r2SCAN meta-GGA run on BiHg3Li4 (I4/mmm) finished: principal component of the electric field gradient at the lithium site = 0.04 ×10²¹ V/m², principal component of the electric field gradient at the bismuth site = 12.4 ×10²¹ V/m², quadrupole asymmetry parameter for bismuth = 0.00, Bi quadrupolar coupling constant CQ (absolute value) = 126 MHz, highest ν_NQR(Bi) = 21.0 MHz
r2SCAN meta-GGA run on Sn4Ni4La3 (Immm) finished: optical reflectivity R at 450 nm = 40 %, optical reflectivity R at 550 nm = 42 %, optical reflectivity R at 633 nm = 43 %, optical reflectivity R at 650 nm = 44 %
r2SCAN meta-GGA run on IrMo5Nb6 (Immm) finished: modulus of elasticity in shear = 98.7 GPa, elastic modulus = 259 GPa, Poisson ratio (ν) = 0.31, mass per unit volume = 10.3 g/cc, bulk modulus (K) = 234 GPa, universal anisotropy = 0.40
r2SCAN+rVV10 run on TcAg2Br6 (R-3) finished: me* = 2.80 m_e
r2SCAN meta-GGA run on Y5GeSe4 (I4/m) finished: optical reflectivity R at 450 nm = 27 %, optical reflectivity R at 550 nm = 24 %, optical reflectivity R at 633 nm = 17 %, optical reflectivity R at 650 nm = 15 %
r2SCAN meta-GGA run on Zn5Ta (Cmmm) finished: absorption cross section per particle volume (C_abs/V) for a small sphere immersed in water, 400 to 700 nm = 11 μm²/μm³, absorption cross section per particle volume (C_abs/V) for a small sphere immersed in water, 700 to 1350 nm = 6.0 μm²/μm³
r2SCAN meta-GGA run on Zn4Cu3PdLa2 (P-4m2) finished: absorptive part of the interband relative permittivity at 0.5 eV = 125, absorptive part of the interband relative permittivity at 0.75 eV = 74, absorptive part of the interband relative permittivity at 1 eV = 45, absorptive part of the interband relative permittivity at 1.25 eV = 32, absorptive part of the interband relative permittivity at 1.5 eV = 21, absorptive part of the interband relative permittivity at 2 eV = 12
r2SCAN meta-GGA run on Dy2LiRbO4 (Cmcm) finished: electron effective mass along [100] = 0.42 m_e, me*[010] = 0.96 m_e, effective mass of electrons along the crystallographic c axis = 1.5 m_e
r2SCAN+rVV10 run on InSb2S4I (C2/m) finished: In 5s electron count per atom (filled states) = 0.9, occupied In 5s band center relative to the valence band maximum = -6.75 eV, In 5p electron count per atom (filled states) = 1.6, Sb 5s electron count per atom (filled states) = 1.9, occupied Sb 5s band center relative to the valence band maximum = -8.28 eV, Sb 5p electron count per atom (filled states) = 2.3
r2SCAN meta-GGA run on NaHg2IO6 (R-3) finished: density-of-states mass of conduction electrons = 0.31 m_e, effective conduction band density of states (300 K) = 4.3e+18 cm⁻³, energy separation to the next conduction band = 2.31 eV, hole effective mass = 2.5 m_e, density of states effective mass of holes = 3.9 m_e, valence band effective density of states Nv at 300 K = 2e+20 cm⁻³
r2SCAN meta-GGA run on MgSb2O6 (P42/mnm) finished: energy separation between the two highest valence bands = 0.35 eV
r2SCAN meta-GGA run on AuY2Si2 (C2/m) finished: density of states at the Fermi energy including spin-orbit interaction = 0.55 per eV per atom
r2SCAN meta-GGA run on IrCaTeO6 (P-31c) finished: total magnetic moment per atom = 0.0 Bohr magnetons per atom
r2SCAN meta-GGA run on Sn2Au2Ba (P4/nmm) finished: Ba 5d partial density of states at the Fermi level per eV per Ba atom = 0.47, Au 5d partial density of states at the Fermi level per eV per Au atom = 0.11, Sn 5s partial density of states at the Fermi level per eV per Sn atom = 0.067, Sn 5p partial density of states at the Fermi level per eV per Sn atom = 0.53
r2SCAN+rVV10 run on PtMgCl6 (C2/m) finished: me* = 2.10 m_e
r2SCAN+rVV10 run on LaTl2P2S7 (C2/m) finished: mass per unit volume = 4.59 g/cc
r2SCAN meta-GGA run on TcSr3H7 (P63/mmc) finished: Tc 4d electron count per atom (filled states) = 6.8, occupied Tc 4d band center relative to the valence band maximum = -1.00 eV, H 1s electron count per atom (filled states) = 1.4, occupied H 1s band center relative to the valence band maximum = -3.75 eV
r2SCAN meta-GGA run on CeMnSi2 (Cmcm) finished: mean imaginary dielectric constant ε₂ due to interband transitions at wavelengths of 800 to 2500 nm = 35
r2SCAN+rVV10 run on C16H13IOSe (P-1) finished: principal component of the electric field gradient at the iodine site = 111 ×10²¹ V/m², quadrupole asymmetry parameter for iodine = 0.17, I quadrupolar coupling constant CQ (absolute value) = 1844 MHz, highest ν_NQR(I) = 550 MHz
r2SCAN+rVV10 run on C8H14N4O6P2 (P-1) finished: effective mass of electrons at an angle of 14° to the crystallographic a axis = 1.6 m_e, electron effective mass at 15° from the normal to the ac plane = 3.5 m_e
r2SCAN+U+rVV10 run on VMn2Cl6 (C2/m) finished: me* = 2.30 m_e
r2SCAN meta-GGA run on BiAuPd3 (P21/m) finished: C46 = 2.0 GPa
HSE06 hybrid DFT run on SrPb2OsO6 (P21/c) finished: calculated smallest direct gap = 0.52 eV
r2SCAN meta-GGA run on double perovskite EuSr2SbO6 finished: magnitude of the spin contribution to the europium magnetic moment in the presence of SOC = 5.88 Bohr magnetons, total spin mag. moment incl. SO coupling = 5.97 μB per formula unit
r2SCAN+U+rVV10 run on MoTlNaCl6 (P-31c) finished: energy separation to the next valence band of the same spin = 0.14 eV
r2SCAN meta-GGA run on Cu2Y2Ca (P4/mbm) finished: Ca 3d partial density of states at the Fermi level per eV per Ca atom = 0.60, Y 4d partial density of states at the Fermi level per eV per Y atom = 1.73, Cu 3d partial density of states at the Fermi level per eV per Cu atom = 0.074
r2SCAN meta-GGA run on NiLuSi2 (Cmcm) finished: C11 = 199 GPa, C12 = 102 GPa, C13 = 75.8 GPa, C22 = 211 GPa, C23 = 126 GPa, C33 = 233 GPa
r2SCAN meta-GGA run on Cu3SbS4 (P-43m) finished: enthalpy of formation = -0.3 eV per atom [measured: Cu3SbS4 (I-42m): formation enthalpy -248 kJ/mol (powder, 298 K, EMF)]
r2SCAN+rVV10 run on C4H7NO6P2S2 (P-1) finished: slope of Eg versus pressure = -103 meV/GPa, calculated slope of Eg versus the natural logarithm of volume = 2.55 eV, calculated dE_g^dir/d ln V = 1.79 eV, bulk modulus (K) = 24.7 GPa
r2SCAN meta-GGA run on Sc4MgPd3 (P4/mmm) finished: modulus of elasticity in shear = 35.3 GPa, elastic modulus = 94.3 GPa, Poisson ratio (ν) = 0.34, mass per unit volume = 5.79 g/cc, bulk modulus (K) = 96.2 GPa, universal anisotropy = 0.28
r2SCAN meta-GGA run on barium chromate(VI) (Cmcm) finished: C44 = 12.8 GPa, C55 = 2.5 GPa, C66 = 6.2 GPa
r2SCAN meta-GGA run on Zn4Au2Pt (Cmmm) finished: Au–Zn nearest-neighbor distance = 2.61 Å, Pt–Zn nearest-neighbor distance = 2.65 Å